{"formula": "H5PCl2", "sg": "Imm2", "xc": "HSE06+D3(BJ)", "calculated minimum vertical band gap [eV]": 6.674}
{"formula": "Cu₂TlRbH₄", "sg": "#216", "xc": "r²SCAN", "atomic volume [A^3/atom]": 14.1}
{"formula": "calcium orthogermanate", "sg": "#40", "case": "lattice parameters set to Sr₂GeO₄ values", "xc": "DD-RSH-CAM", "calculated minimum vertical band gap [eV]": 6.283}
{"formula": "Ti2Ag", "sg": "I4/mmm", "xc": "HSE06", "calculated energy gap [eV]": 0.00}
{"formula": "ScNaO₂", "sg": "#166", "xc": "HSE06", "remark": "doubtful", "hole conductivity effective mass (directional harmonic mean) [m0]": 0.972}
{"formula": "Co₂CrTe₄", "sg": "#12", "xc": "PBEsol", "theoretical density [g/cm³]": 8.091, "average nearest-neighbor distance [Å]": 2.564, "unit cell dimension a [Å]": 12.61, "lattice constant b [Å]": 3.876, "cell parameter along the c axis [Å]": 6.693, "β angle of the conventional unit cell [°]": 121.4}
{"formula": "ordered PtS₁.₆Se₀.₄", "sg": "#164", "case": "+1% strain applied along the [11̄00] axis", "xc": "r²SCAN+D3(BJ)", "calculated minimum vertical band gap [eV]": 0.868}
{"formula": "yttrium disilicide", "sg": "#12", "xc": "LDA", "compression modulus [GPa]": 102}
{"formula": "lithium hexahydridoplatinate(IV)", "sg": "#225", "case": "+2% strain applied along the [110] axis", "xc": "LDA", "energy difference ΔE with respect to the unstrained lattice [meV/atom]": 0.542, "axial stress under uniaxial loading (tensile positive) [GPa]": 1.312}
{"formula": "Sn₂Ag₃Ni₃", "sg": "#99", "xc": "r²SCAN", "unit cell dimension a [Å]": 4.098, "cell parameter along the c axis [Å]": 7.444, "theoretical density [g/cm³]": 9.791, "average nearest-neighbor distance [Å]": 2.657, "shortest Ag nearest-neighbour distance [Å]": 2.731, "longest Ag bond length in the first coordination shell [Å]": 3.080}
{"formula": "NiRbCsC₂", "sg": "#187", "xc": "LDA", "remark": "doubtful", "hole conductivity effective mass (directional harmonic mean) [m0]": 0.396}
{"formula": "L10 RhV", "case": "under an applied pressure of 3 GPa", "xc": "SCAN", "atomic volume [A^3/atom]": 13.1, "experiment": "RhV (P4/mmm) at ambient pressure: volume 13.58 Å³/atom (diffraction)"}